| compound | symmetry | measured | functional | result |
|---|---|---|---|---|
| tetragonal TiVSi | I4/mmm | - | MACE-MPA-0 (machine-learned potential) | elastic modulus C44 89.82 GPa; Hill-averaged Poisson ratio 0.290 |
| trigonal Pb3Sn3Si2 | P3m1 | - | MACE-MPA-0 (machine-learned potential) | elastic modulus C44 5.64 GPa; Hill-averaged Poisson ratio 0.381; longitudinal sound velocity vl (polycrystalline) 2.610 km/s; transverse elastic wave velocity in the polycrystal 1.146 km/s; elastic-constant Debye temperature TD 119.0 K |
| Sr2PdAl2Ga | P-6m2 | - | PET-OMat-S (machine-learned potential) | elastic modulus C44 23.74 GPa; frequency of the highest optical mode at Γ in the computed cell 290.9 cm^-1; Sr2PdGa3–Sr2PdAl3 mixing energy (P-6m2 endmembers as reference) -23.97 meV per atom; Hill-averaged Poisson ratio 0.285; longitudinal sound velocity vl (polycrystalline) 4.142 km/s; transverse elastic wave velocity in the polycrystal 2.270 km/s |
| Cu2ZnSnS4 | I-42m | Cu2ZnSnS4 (I-4): Debye temperature 302 K (single crystal, calorimetric, heat capacity below 7 K) | DFT-PBEsol | elastic modulus C44 42.10 GPa; Hill-averaged Poisson ratio 0.330; longitudinal sound velocity vl (polycrystalline) 5.058 km/s; transverse elastic wave velocity in the polycrystal 2.546 km/s; elastic-constant Debye temperature TD 316.1 K |